Simulation summary

| compound | symmetry | case | method | remark | result | lab value |
|---|---|---|---|---|---|---|
| diiron trioxide | R-3c, rhombohedral | uniaxially strained by -1% along [11-20] | PBE | - | V/N 8.8 Å³ per atom | unstrained Fe2O3 (R-3c): volume 10.06 Å³/atom (diffraction) |
| Sc4IrCuAl2 | R-3m, rhombohedral | -0.5% (0001) biaxial strain | PBE | - | density of states within about 0.2 eV of the Fermi energy 0.599 states/eV per atom; E(ε) − E(0) 0.668 meV/atom; mean biaxial stress (tension positive) -1.102 GPa | - |
| Ca2CuFeO4 | P4/mmm, tetragonal | (001) biaxial strain, ε∥ = +3.6%, ε⊥ = 0 | rigid-ion Morse (force field) | doubtful: it relaxed to a cell whose proportions differ from the given one's by over 8% | E(ε) − E(0) 42.19 meV/atom; mean biaxial stress (tension positive) 15.20 GPa | - |
| HfTiO4 | Pmmn | - | PBEsol | doubtful | harmonic average of the effective mass of holes over crystal directions 1.095 m0 | - |
| MoPAs | Cm | +1.6% uniaxial strain along [100] | PBE | - | density of states within about 0.2 eV of the Fermi energy 0.332 states/eV per atom; E(ε) − E(0) 3.619 meV/atom; uniaxial stress (tension positive) 4.381 GPa | - |
| CuAu-ordered InGaP2 | - | - | RPBE | - | V/N 24.4 Å³ per atom | - |
| cubic lithium iodide | - | - | r2SCAN | - | V/N 26.9 Å³ per atom | volume 27.00 Å³/atom (diffraction) |
| Hf3NiSi4 | Pm, monoclinic | under 7.5 GPa pressure | optB88-vdW | - | calculated energy gap 0.00 eV | - |